Calculated properties

HSE06 hybrid DFT run on TeO2 in Fdd2, at 10 GPa finished: V/N = 13.3 Å³/atom [lab value: TeO2 (P41212) at ambient pressure: volume = 14.66 Å³/atom (diffraction)]